Simulation summary

In the lab, RuSi (P213) shows a band gap of 0.26 eV (electrical transport). FeSi-type ruthenium monosilicide was studied in PBE0, where its calculated lowest direct band-gap energy E_dir equals 1.494 eV.